chalcopyrite CdSnAs2 in I-42d by rVV10 -> lattice constant a 6.245 Å, lattice constant c 12.255 Å [experimental value: a = 6.094, c = 11.918 Å (chalcopyrite, x-ray diffraction)]
celestine (SrSO4) in Pnma by r²SCAN -> lattice constant a 8.357 Å, lattice constant b 5.351 Å, lattice constant c 6.880 Å [experimental value: a = 8.354, b = 5.346, c = 6.867 Å (single crystal, single-crystal X-ray diffraction, on the paper's own axes)]
rock-salt RbI in Fm-3m by GGA-PBEsol -> lattice constant a 7.297 Å [experimental value: a = 7.31 Å (rock salt, X-ray diffraction)]
Th2S3 in Pnma by rVV10 -> lattice constant a 10.974 Å, lattice constant b 3.963 Å, lattice constant c 11.076 Å [experimental value: a = 10.99, b = 3.96, c = 10.85 Å (diffraction, on the paper's own axes)]
hexagonal dinickel phosphide by r2SCAN0 -> lattice constant a 5.774 Å, lattice constant c 3.340 Å [experimental value: a = 5.86, c = 3.37 Å (C22 type)]
vysotskite (palladium(II) sulfide) by BLYP -> lattice constant a 6.665 Å, lattice constant c 6.804 Å [experimental value: a = 6.429, c = 6.611 Å (tetragonal, single crystal, X-ray diffraction)]
CsInTe₂ in #15 by rVV10 (remark: it relaxed far from the starting structure) -> lattice constant a 12.571 Å, lattice constant b 12.553 Å, lattice constant c 18.231 Å, cell angle β 103.16 degrees
TiMn₂ Laves phase by DFT-LDA -> lattice constant a 4.625 Å, lattice constant c 7.663 Å [experimental value: a = 4.831, c = 7.939 Å (MgZn2 type, X-ray diffraction)]
Fe₂BP₃O₁₂ in #176 by PBE+U -> lattice constant a 8.158 Å, lattice constant c 7.544 Å [experimental value: a = 8.035, c = 7.416 Å (hexagonal, single crystal)]
PbAlO(BO₃) in #62 by HSE -> lattice constant a 7.133 Å, lattice constant b 5.749 Å, lattice constant c 7.986 Å [experimental value: a = 6.921, b = 5.713, c = 8.021 Å (295 K, powder neutron diffraction, on the paper's own axes)]
farringtonite tribasic magnesium phosphate in #14 by r²SCAN -> lattice constant a 5.091 Å, lattice constant b 8.224 Å, lattice constant c 8.860 Å, cell angle β 120.97 degrees [experimental value: a = 5.07 Å (Weissenberg photographs, on the paper's own axes)]
cotunnite-type calcium dihydride by HSE -> lattice constant a 5.899 Å, lattice constant b 3.567 Å, lattice constant c 6.755 Å [experimental value: a = 5.97, b = 3.602, c = 6.834 Å (150 K, diffraction, on the paper's own axes)]